First-principles data

A vanadium dopant on a chromium site in CrBaS3 (space group P63/mmc) (1-in-6 replacement) was studied in OFR2, where its DOS near EF (about ±0.4 eV) equals 0.536 states/eV per atom, its spin polarization near the Fermi level equals 46.64 %, its net spin magnetisation per cell equals 10.21 μB and its maximum site-projected spin moment equals 2.106 μB.
the C40 NbGe2(0001) surface (9.0 Å thick layer) was studied in HSE12, where its vacuum work function equals 4.34 eV.
As measured, MoMgO4 (C2/m) has an optical gap of 4.97 eV (the energy at which the edge's Urbach tails converge, from 100 to 500 K, by optical absorption, on a single crystal). Within DD-RSH-CAM, a bismuth dopant on a molybdenum site (site 1 of 2) in β-MoMgO4 (1-in-4 replacement) (remark: doubtful) is found to have a calculated widest gap in the density of states around EF of 3.238 eV.
A neutral Ge vacancy in a sheet of AlGeTe3 (40-atom cell, from the pure elements) was studied in r²SCAN, where its E_f equals 2.36 eV.
the ordered W0.5Mo0.5Ge2(010) surface (space group Cmmm) (16.4 Å thick layer) was studied in LDA, where its calculated Eg equals 0.00 eV.
Within HISS+SOC, the (11-20) surface of LiLa2TaO6 (space group R-3) (5.7 Å film) is found to have an E_vac − E_CBM of 1.65 eV.
AuPd3La2As4 (space group P-4m2) was studied in r²SCAN, where its lattice parameter along the a axis equals 4.512 Å and its lattice parameter c equals 9.907 Å.
The (010) surface of In2Ga2BAs5 (space group Cm) (7.9 Å film) was studied in HSE06, where its calculated direct band gap equals 1.410 eV.